compound & symmetry & theory & pressure derivative of the highest mode frequency [cm-1/GPa] & Gruneisen parameter of the highest phonon mode & lowest mode gamma of vibrations at 50 cm-1 or higher & B [GPa] & experimental value \\
\hline
TaAuS2 & #187 & r2SCAN & 5.0 & 1.22 & -0.4 & 111 & - \\
PtTe & #166 & r²SCAN+rVV10 & 2.5 & 0.82 & 0.45 & 59 & - \\
antimony pentafluoride (SbF5) & #15 & r²SCAN+rVV10 & 4.5 & 0.12 & 0.0 & 19 & - \\
ZnAgAsO4 & #82 & r2SCAN & 1.4 & 0.07 & -1.77 & 39 & - \\
cation-ordered wurtzite WZn3N4 & - & r2SCAN & 3.2 & 0.59 & -0.7 & 162 & - \\
Ti3O & #163 & r2SCAN & 5.1 & 1.72 & 0.5 & 166 & - \\
TmRh3C & Pm-3m & r2SCAN & 7.3 & 4.70 & 0.9 & 221 & - \\
VZrGe & #139 & r2SCAN & 3.7 & 1.69 & 1.0 & 132 & - \\
antiperovskite tetrairon nitride & - & r2SCAN & 5.8 & 1.61 & 1.27 & 197 & bulk modulus 155 GPa (high-pressure X-ray diffraction at room temperature) \\
ε-cobalt monosilicide & - & r2SCAN & 3.0 & 1.68 & 1.23 & 246 & bulk modulus 207 GPa \\
Ga4HgAs4Se & #160 & r²SCAN+rVV10 & 4.3 & 1.08 & -0.9 & 70 & - \\
trivanadium tetrasulfide (V3S4) & #12 & r2SCAN & 5.7 & 1.21 & 0.71 & 83 & - \\
Al4Ba & #139 & r2SCAN & 9.1 & 1.48 & 0.9 & 54 & - \\
CuSrAs & #194 & r2SCAN & 6.5 & 2.03 & 0.1 & 62 & - \\
T2-phase Ta5GeB2 & - & r2SCAN & 3.6 & 1.49 & 1.1 & 248 & - \\
cinnabar-type mercuric oxide & - & r²SCAN+rVV10 & -3.6 & -0.29 & -0.69 & 46 & HgO (Pnma): bulk modulus 44 GPa \\